Computed values

[PBEsol+D3(BJ)] PbLa2SnO6 (R3, #146): atomic volume = 15.7 Å^3/atom
[rev-vdW-DF2] BiAlO3 (Cm): atomic volume = 11.9 Å^3/atom
[r²SCAN] Cs2HgS2 (I4/mmm, #139): atomic volume = 43.5 Å^3/atom
[r²SCAN] Pt2SeS (Fmmm): atomic volume = 20.1 Å^3/atom
[r²SCAN] FeGa2Se4 (I-42m, #121): atomic volume = 24.3 Å^3/atom
[AM05] Ag2CdSnS2Se2 (C2): atomic volume = 25.7 Å^3/atom
[LDA] TaNi (P4/mmm, #123): atomic volume = 13.5 Å^3/atom
[LDA] LaMnRuP2 (I-4m2, #119): atomic volume = 15.9 Å^3/atom
[GGA-PBEsol] Fr2NbOF5 (I4mm, #107), ε_[100] = -4.5%, uniaxial: atomic volume = 22.3 Å^3/atom
[optPBE-vdW] Ta3Si4 (I4/mmm, #139): atomic volume = 15.6 Å^3/atom
[rigid-ion Morse (force field)] Al2O3 (P63/mmc): atomic volume = 8.8 Å^3/atom [experiment: Al2O3 (R-3c): volume 8.48 Å³/atom (diffraction)]
[AM05] hexagonal delafossite YCuO2, (0001) plane strained biaxially by -1%: atomic volume = 15.0 Å^3/atom
[GGA-PBEsol] ordered Ca0.5Sr0.5SbAs (Pm, #6): atomic volume = 26.4 Å^3/atom
[MACE-MPA-0 (machine-learned potential)] Ga4AlPAs4 (R3m): atomic volume = 23.0 Å^3/atom
[rVV10] ZrSn2S2Se4 (P-3m1, #164): atomic volume = 25.5 Å^3/atom
[r²SCAN] Ni2SiO4 spinel, (110) plane strained biaxially by +1.6%: atomic volume = 9.5 Å^3/atom [experiment: unstrained Ni2SiO4 (Fd-3m): volume 9.30 Å³/atom (293 K, diffraction)]
[r²SCAN] Zn2HgSe2Te (Cm, #8): atomic volume = 26.7 Å^3/atom
[vdW-DF-C09] LiInSeTe (R3m): atomic volume = 29.6 Å^3/atom
[r²SCAN0+SOC] SrNa2SiS3Se (Cm): atomic volume = 23.0 Å^3/atom
[LDA] PtAl6 (C2/m, #12): atomic volume = 15.2 Å^3/atom
[r²SCAN] SrS2 (I4/mcm, #140): atomic volume = 24.0 Å^3/atom
[r²SCAN] Rh2Ni2Mg3In (Fmmm, #69), (100) plane strained biaxially by -3%: atomic volume = 14.2 Å^3/atom
[HSE] Zr2Si (I4/mcm, #140): atomic volume = 19.3 Å^3/atom [experiment: volume 19.39 Å³/atom (diffraction)]
[WC] Mg2Ta2Ti (I4/mmm, #139): atomic volume = 18.5 Å^3/atom